Computed values

compound & symmetry & case & functional & remark & result & expt. \\
\hline
RuZrNaH6 & No. 216 & - & DFT-r2SCAN & - & largest atomic moment 0.35 μB; magnetisation 0.12 T; size of the spin polarisation at Fermi level 69 %; lead of parallel spins over the best other order 28 meV per magnetic atom & - \\
MoCu2Se4 & No. 121 & - & DFT-r2SCAN & - & density 5.23 g/cm³; energy above competing phases 1 meV/atom; cohesive energy 3.79 eV/atom & - \\
HfSeI2 & No. 12 & - & DFT-PBE & - & electron mass in the lightest direction 0.28 mₑ; density-of-states mass of the electrons 2.48 mₑ; electrons' distance to the next band at their edge 0.41 eV; electrons' least distance to the next band, among the states near their edge 0.31 eV; hole mass in the lightest direction 0.36 mₑ; density-of-states mass of the holes 3.71 mₑ & - \\
Bi3Ni2Hf2 & No. 160 & - & DFT-r2SCAN & - & magnetic moment 0.0 μB per atom & - \\
IrCaGeSi2 & No. 107 & - & DFT-r2SCAN & - & density 6.68 g/cm³; cohesive energy 5.12 eV/atom; states at Fermi level 0.35 per eV per atom & - \\
Th2N2Se & No. 164 & - & DFT-r2SCAN & - & electron effective mass 0.62 electron masses & - \\
AcTe2 & No. 129 & - & r2SCAN+rVV10 & - & least plasma energy over polarisations 0.18 eV; share of sunlight that a flat surface absorbs 54 %; plasmonic quality −ε1/ε2 at 555 nm 0.00; reflectance at 555 nm 23 %; transmittance of daylight through a film 10 nm thick 79 %; contrast of the reflectance between polarisations at 555 nm 8 points & - \\
θ-TaN & No. 187 & - & PET-OMAD, Reuss's bound at 300 K, on a structure that the potential relaxed and DFT didn't & - & Reuss bulk modulus at 300 K by a learned potential 303.3 GPa & bulk modulus = 351 GPa (powder, in situ high-pressure X-ray diffraction) \\
Re3Ge3As4 & No. 229 & - & DFT-r2SCAN & - & formation energy 0.0 eV per atom & - \\
UBe14C8 & P-3m1 & - & the learned potential PET-OMATPES, at its own relaxed structure and not DFT's & - & volume in a learned potential, at its own relaxed structure 7.39 Å³ per atom; formation energy in a learned potential, at its own relaxed structures -0.288 eV per atom; energy above rivals in a learned potential, at its own relaxed structures 18 meV per atom & - \\
Pb2Cs3F7 & No. 7 & - & r2SCAN, for one domain at 0 K & - & size of the longitudinal piezoelectric coefficient d along c 11.0 pC/N & - \\
LuLiO2 & No. 141 & - & DFT-PBE & - & volume 12 Å³ per atom & - \\
Li3CoF5 & P21 & - & DFT-HSE06 & - & computed band gap 5.1 eV & - \\
Rh2ThSi2 & No. 139 & - & DFT-PBEsol & - & volume 17 Å³ per atom & - \\
CaCl2-type CaBr2 & - & - & DD-r2SCANH with spin-orbit coupling & - & excess of the least direct gap over the band gap by DD-r2SCANH 0.00 eV & - \\
NaAuIn2 & Cmcm & - & linear response in PBEsol & - & electron-phonon coupling λ 0.38 & - \\
SnHgK2Te4 & No. 121 & - & PET-OMAD, Reuss's bound at 300 K (on a structure that the potential relaxed and DFT didn't) & - & Reuss bulk modulus at 300 K by a learned potential 19 GPa & - \\
ScYSe3 & No. 63 & - & r2SCAN+D4 & - & magnetic moment 0.0 μB per atom & - \\
Be5Lu & No. 191 & - & DFT-r2SCAN & - & phonon-limited resistivity at 300 K along the best direction in r2SCAN 9.06 μΩ cm; ratio of the highest to the lowest resistivity by direction in r2SCAN 1.34; phonon-limited resistivity at 77 K by Ziman's formula 1.00 μΩ cm; rise of the phonon-limited resistivity with temperature at 300 K in r2SCAN 0.48 % per K; Drude lifetime of the electrons at 300 K in r2SCAN 14.6 fs; plasma energy in r2SCAN 5.53 eV & - \\
rhombohedral YOF & No. 166 & temperature: 300, grain: 20 & Boltzmann equation in r2SCAN & - & mean lattice thermal conductivity at 300 K by the Boltzmann equation in r2SCAN 7.58 W/(m K); lattice thermal conductivity in its worst direction at 300 K by the Boltzmann equation in r2SCAN 5.84 W/(m K); ratio of the best direction's lattice thermal conductivity to the worst's at 300 K by the Boltzmann equation in r2SCAN 1.45; mean width of the phonons, as a share of their frequency, at 300 K by the Boltzmann equation in r2SCAN 2.6 %; share of the lattice thermal conductivity that is tunnelling between modes at 300 K by the Boltzmann equation in r2SCAN 5 %; lattice thermal conductivity in r2SCAN at 300 K in grains of 20 nm 3.9 W/(m K) & - \\
NS2AsF6 & No. 12 & - & r2SCAN+D4 & - & volume 15 Å³ per atom & - \\
InAgGeSe4 & No. 82 & - & at 0 K, r2SCAN+rVV10 & - & largest clamped Pockels coefficient r 6.55 pm/V; largest clamped n³r 144.9 pm/V; clamped n³r over the permittivity along the field in the best direction 13.64 pm/V & - \\
CuPSe3 & No. 162 & - & DFT-r2SCAN & - & density 5.14 g/cm³; cohesive energy 3.01 eV/atom; states at Fermi level 0.819 per eV per atom & - \\
Sr2CuNTe & P4/mmm & - & r2SCAN+rVV10 & - & volume 23 Å³ per atom & - \\
PbIBr & No. 11 & - & rev-vdW-DF2 & - & volume 39 Å³ per atom & - \\
Cu2Pd & No. 139 & wavelength: 850, thickness: 10 & PBEsol, from the optical spectrum & - & plasma energy of the free electrons 6.64 eV & - \\
Ta2Li4O5 & No. 51 & - & r2SCAN+rVV10 & - & magnetic moment 0.0 μB per atom & - \\
NaAl11O17 & P63/mmc & - & DFT-HSE06 & without LO-TO splitting & highest zone-center phonon 1136 cm⁻¹ & - \\
MoTi3Y2O12 & No. 4 & - & DFT-r2SCAN & - & electronic permittivity 5.65; lowest optical vibration 71 cm⁻¹; highest vibration at Γ, with the longitudinal shift 889 cm⁻¹ & - \\
ZnBaNa2 & No. 99 & - & DFT-PBEsol & - & density 3.03 g/cm³; states at Fermi level 0.31 per eV per atom & - \\
GaCa2Ge3 & No. 194 & - & r2SCAN, for the best-conducting or the mean polarisation & above a zero of ε1 at 1.04 eV that is too damped to count & energy of the lowest plasmon for the best-conducting or the mean polarisation 14.15 eV & - \\
RhAsO & No. 198 & - & DFT-HSE06 & - & computed band gap 2.4 eV & - \\